crystal; space group; system; observed; method; remark; magnetic moment per atom [Bohr magnetons per atom]
beta-cobalt; -; -; saturation moment per atom = 1.7 μB (fcc, approximate value); DFT-PBE; -; 1.67
PbPt₂Co₂Ge; P6̄m2; -; -; DFT-PBEsol; -; 0.47
MnIn₃V₂O₉; Ama2; -; -; DFT-r2SCAN; -; 0.00
MnP₂FeO₆; R3; -; -; PW91; -; 0.10
Pt₂PdFe; Pmmm; +2.25% shear strain between [010] and [100]; -; LDA (VWN); -; 0.00
Fe3CoPdNi7; Pmm2; -; -; DFT-PBEsol; -; 1.25
V₃ScAs₅; P6̄2m; at 2 GPa; -; DFT-PBEsol; -; 0.27
PdCoFe₂; P4/mmm; -; -; DFT-PBEsol; -; 1.89
Fe₂NaAs₂; I4/mmm; -; -; DFT (LDA); -; 0.58
MnRuCo2Ni4; Pmm2; -; -; AM05; -; 0.81
VTl₂CS; P6̄m2; spins alternating (10-10) planes; -; DFT (LDA); doubtful; 0.00
SrRuO3; I4/mcm; -2.4% biaxial strain in the (001) plane; unstrained SrRuO3 (orthorhombic distorted perovskite (GdFeO3 type), Pnma): saturation moment per atom = 0.28 μB (high-field magnetization); vdW-DF-cx; -; 0.28
NiMgB₃O₇; Cmme; -; -; DFT-r2SCAN; -; 0.08
ferrite (iron); -; -; saturation moment per atom = 2.22 μB (magnetization); DFT-r2SCAN; -; 2.62
Re₂Gd₅C₇; Cmmm; -; -; PBE+U; -; 2.53
CrSi (chromium monosilicide); P6₃/mmc; spins alternating (0001) planes; -; DFT-PBEsol; -; 0.00